DFT results

## MoW₂S₃Se₃ [Cm], atomically thin sheet, 2-layer
PBE0@PBE results
computed lowest direct bandgap: 2.635 eV

## scheelite-type barium tungstate
HSE06@PBE results
computed lowest direct bandgap: 6.454 eV

## barium carbonate [C2/m], (100) surface, thickness t = 13.5 Å
PBEsol results
computed lowest direct bandgap: 3.949 eV

## zircon-type hafnium silicate
HSE06@PBE results
computed lowest direct bandgap: 7.892 eV

## Li3AgPCl [R3m], (11-20) surface, 14.2 Å film
r2SCAN results
computed lowest direct bandgap: 1.869 eV

## B4 magnesium oxide
HSE06@PBE results
computed lowest direct bandgap: 4.989 eV
experiment: MgO (rock salt, Fm-3m): band gap 7.83 eV

## GaInSSe [R3m], atomically thin sheet, 4-layer
PBE+D3 results
computed lowest direct bandgap: 0.658 eV

## Cd3SSeTe [Imm2], (100) surface, 6.6 Å film
HSE06@PBE results
computed lowest direct bandgap: 1.899 eV

## ordered In₀.₇₅Ga₀.₂₅P [Cm], (010) surface, thickness t = 10.2 Å
PBEsol results
computed lowest direct bandgap: 1.246 eV
experiment: In0.75Ga0.25P (P63mc): band gap 1.6 eV (nanostructure, 10 K, photoluminescence assigned to band-to-band emission)

## SnPb₄Se₅ [R3̄m], (010) surface, thickness t = 4.3 Å
LDA results
computed lowest direct bandgap: 1.244 eV

## Ge₂N₂O, slab model of the (110) surface, approximately 9 Å thick, with P on the outermost N sites
HSEsol results
computed lowest direct bandgap: 1.231 eV

## ordered Mg₀.₅Cd₀.₅F₂ [Cmmm]
HSE06@PBE results
computed lowest direct bandgap: 6.521 eV